Zn substituting for Hf in cubic Hf3N4 (I-43d) (8.33% Zn) was studied in HSE06, where its calculated widest band gap in the vicinity of the Fermi level equals 2.136 eV and its calculated highest occupied to lowest unoccupied eigenvalue gap equals 0.000 eV. In experiments on undoped Hf3N4 (I-43d), the band gap is 1.8 eV (at an unstated temperature, by x-ray absorption and emission).
Within PBEsol, the (100) surface of Hf2NiSi2 (P4/mbm) (6.1 Å film) is found to have a calculated E_g^dir of 0.256 eV.
Na4AgI5 (R-3m) was studied in PBEsol (remark: without LO-TO splitting), where its highest Γ-point phonon frequency equals 178 1/cm.
Within rev-vdW-DF2, SnGeTe2 (R3m) is found to have an E_form of -0.16 eV atom⁻¹.
The (100) surface of WPt3 (Pmmn) (9.1 Å film) was studied in MS-B86bl, where its density of states N(E) averaged over approximately E_F ± 0.2 eV equals 0.762 states/eV per atom.
Within HSE06, the (100) surface of TaNb2Ge2 (P4/mbm) (6.8 Å film) is found to have a calculated VBM–CBM gap of 0.00 eV.
Within HSE06, the (100) LaZn3Si surface (I4mm) (6.2 Å slab) (remark: doubtful: it includes the strain energy of another functional's geometry) is found to have an E_surf of 1.23 J/m².
Within HSE06, a Bi atom occupying a Si lattice site in Li4Ca2MgSi2N6 (C2/m) (1 of 4 replaced) (remark: doubtful) is found to have a calculated widest band gap in the vicinity of the Fermi level of 1.447 eV.
Within r2SCAN+rVV10, SrZrSb2O8 (Cmmm) is found to have an E_form of -2.36 eV atom⁻¹.
the (11-20) NaLiZnTe2 surface (P3m1) (13.3 Å slab) was studied in PET-MAD-S 1.6 (machine-learned potential), where its E_surf equals 0.31 J/m².
Within HSEsol, the (100) ZrCoGe surface (Pnma) (13.0 Å slab) is found to have a work function of 4.75 eV.
Within LDA, the (10-11) CsNa2Bi surface (P-3m1) (8.9 Å slab) is found to have a calculated E_g^dir of 0.163 eV.
A Mn atom occupying a Co lattice site in Co2HfSi2 (I4/mmm) (1 of 10 replaced) was studied in HSE06, where its energy of substitution equals 1.85 eV.
Ir substituting for Ti in cubic TiS2 (Fd-3m) (1 in 16) was studied in HSE06 (remark: doubtful: it includes the strain energy of another functional's geometry), where its energy of substitution equals 3.61 eV.
A neutral Al vacancy in Mg3CuAl3Ge2 (P31m) (27-atom simulation cell) was studied in PBEsol, where its density of states N(E) averaged over approximately E_F ± 0.4 eV equals 0.282 states/eV per atom.
Within DD-RSH-CAM, a neutral Ca vacancy in calcium molybdate (CaMoO4) (I41/amd) (48-atom simulation cell) is found to have a calculated highest occupied to lowest unoccupied eigenvalue gap of 3.585 eV, a net μ_spin per cell of 2 μB and a max. atomic spin moment m_s of 0.608 μB.